Simulation summary

Calculations on Sr3MgNb2O9 [P-3m1, no. 164] (+0.5% strain applied along the [11-20] axis) with PBE (remark: doubtful) yield a reciprocal of the direction-averaged inverse hole effective mass of 1.283 m_0. Calculations on Bi2Sb4SeTe8 [Cm] (+4.5% biaxial strain in the (100) plane, other dimensions held) with PBE+D3(BJ) (remark: doubtful: the gap is so narrow that the bands may be inverted) yield a reciprocal of the direction-averaged inverse hole effective mass of 0.218 m_0. Calculations on ordered Ga0.5Al0.5N [P3m1, no. 156] with LDA yield a reciprocal of the direction-averaged inverse hole effective mass of 0.667 m_0. Calculations on BaSnZr2O6 [Amm2] with PBEsol (remark: doubtful) yield a reciprocal of the direction-averaged inverse hole effective mass of 2.835 m_0. Calculations on Mg2ZnO3 [P-3m1, no. 164] (+3% strain applied along the [0001] axis) with LDA yield a reciprocal of the direction-averaged inverse hole effective mass of 1.049 m_0. Calculations on 8H-SiC (-1.5% strain applied along the [0001] axis) with r2SCAN+D3(BJ) yield a reciprocal of the direction-averaged inverse hole effective mass of 0.501 m_0, a total energy per atom referenced to zero strain of 4.224 meV atom⁻¹ and a uniaxial stress (tension positive) of -8.880 GPa. In the lab, unstrained SiC (4H, P63mc) shows a hole mass of 1 m_e (300 K). Calculations on ordered In0.25Ga0.25Al0.5Sb [P1, no. 1] (P1 chemical order, 58% hetero-pairs) with revTPSS yield a reciprocal of the direction-averaged inverse hole effective mass of 0.087 m_0. Calculations on ordered Ge0.25Si0.75O2 [C2, no. 5] ((001) biaxial strain, ε = -0.5%) with PBEsol yield a reciprocal of the direction-averaged inverse hole effective mass of 2.332 m_0. With PBEsol, we obtain for BaSrHf2O6 [P4/mmm] (+1% biaxial strain in the (100) plane) (remark: doubtful) a reciprocal of the direction-averaged inverse hole effective mass of 1.204 m_0. Calculations on Pb3SnTi2O9 [Pmm2, no. 25] ((010) biaxial strain, ε = +1.2%) with PBE (remark: doubtful) yield a reciprocal of the direction-averaged inverse hole effective mass of 0.696 m_0. With GLLB-SC, we obtain for a 2D sheet of ordered In0.75Ga0.25Se0.75S0.25 (isotropic in-plane strain of +2.4%) a reciprocal of the direction-averaged inverse hole effective mass of 2.704 m_0. Calculations on vacancy-ordered double perovskite Cs2TiCl6 (pressure: 1.5 GPa) with PBEsol (remark: doubtful) yield a reciprocal of the direction-averaged inverse hole effective mass of 1.600 m_0. Calculations on TiSiC2 [P3m1, no. 156] with r2SCAN yield a reciprocal of the direction-averaged inverse hole effective mass of 0.385 m_0. Calculations on SrCa3Zn2P4 [Amm2] with PBE+D3(BJ) (remark: doubtful: the gap is so narrow that the bands may be inverted) yield a reciprocal of the direction-averaged inverse hole effective mass of 0.399 m_0. With mBJ, we obtain for Sr2SnS4 [Ama2, no. 40] a reciprocal of the direction-averaged inverse hole effective mass of 1.443 m_0. Calculations on wurtzite AlN [P63mc] (+1.6% uniaxial strain along [0001]) with r2SCAN yield a reciprocal of the direction-averaged inverse hole effective mass of 0.784 m_0, a total energy per atom referenced to zero strain of 2.801 meV atom⁻¹ and a uniaxial stress (tension positive) of 5.709 GPa. Calculations on Mo2S3Se [P3m1] (+1.2% uniaxial strain along [1-100]) with LDA yield a reciprocal of the direction-averaged inverse hole effective mass of 0.715 m_0, a total energy per atom referenced to zero strain of 1.697 meV atom⁻¹ and a uniaxial stress (tension positive) of 2.557 GPa. Calculations on a sheet of SnCdTe2 with PBE yield a reciprocal of the direction-averaged inverse hole effective mass of 0.803 m_0. Calculations on LaScO3 [I4/mcm, no. 140] with BLYP yield a reciprocal of the direction-averaged inverse hole effective mass of 0.819 m_0. With LDA, we obtain for YSc3InN5 [Cm] (+3.6% uniaxial strain along [010]) a reciprocal of the direction-averaged inverse hole effective mass of 0.548 m_0 and a uniaxial stress (tension positive) of 11.78 GPa. Calculations on Cs3As5O9 [P31m] with PBEsol yield a reciprocal of the direction-averaged inverse hole effective mass of 1.702 m_0. Calculations on ordered In0.5Al0.5N [P3m1, no. 156] (+2.25% strain applied along the [1-100] axis) with GLLB-SC yield a reciprocal of the direction-averaged inverse hole effective mass of 0.557 m_0. With non-SCC DFTB+LJ (tight binding), we obtain for 3R-MoS2 [R3m, no. 160] (+0.8% strain applied along the [11-20] axis) a reciprocal of the direction-averaged inverse hole effective mass of 0.635 m_0. In the lab, unstrained MoS2 (2H, P63/mmc) shows a hole mass of 0.8 m_e (in the basal plane, 20 K, ARPES). Calculations on Ga3Al2BN6 [P3m1] with PBE yield a reciprocal of the direction-averaged inverse hole effective mass of 0.623 m_0. Calculations on Ge3Si3N8 [C2] (-0.5% uniaxial strain along [100]) with GLLB-SC (remark: doubtful) yield a reciprocal of the direction-averaged inverse hole effective mass of 1.375 m_0. Calculations on cubic NaTaO3 ((001) biaxial strain, ε = +3%) with PBEsol (remark: doubtful) yield a reciprocal of the direction-averaged inverse hole effective mass of 1.665 m_0. Calculations on h-BN [P63/mmc] (+0.8% uniaxial strain along [11-20]) with non-SCC DFTB+LJ (tight binding) (remark: doubtful) yield a reciprocal of the direction-averaged inverse hole effective mass of 0.963 m_0. Calculations on SnGeSiN4 [Pm, no. 6] with rSCAN (remark: doubtful) yield a reciprocal of the direction-averaged inverse hole effective mass of 1.854 m_0. With LDA (VWN), we obtain for K2PdF6 [Fm-3m, no. 225] (remark: doubtful) a reciprocal of the direction-averaged inverse hole effective mass of 4.668 m_0. Calculations on ordered In0.375Ga0.5Al0.125Te [P3m1, no. 156] with PBE+D3(BJ) (remark: doubtful: the gap is so narrow that the bands may be inverted) yield a reciprocal of the direction-averaged inverse hole effective mass of 0.132 m_0. Calculations on ordered Ga0.5Al0.5As0.5P0.5 [Pm, no. 6] (-4.5% strain applied along the [010] axis) with GLLB-SC yield a reciprocal of the direction-averaged inverse hole effective mass of 0.259 m_0. Calculations on zinc-blende Si0.5Ge0.5 [F-43m, no. 216] with r2SCAN yield a reciprocal of the direction-averaged inverse hole effective mass of 0.157 m_0.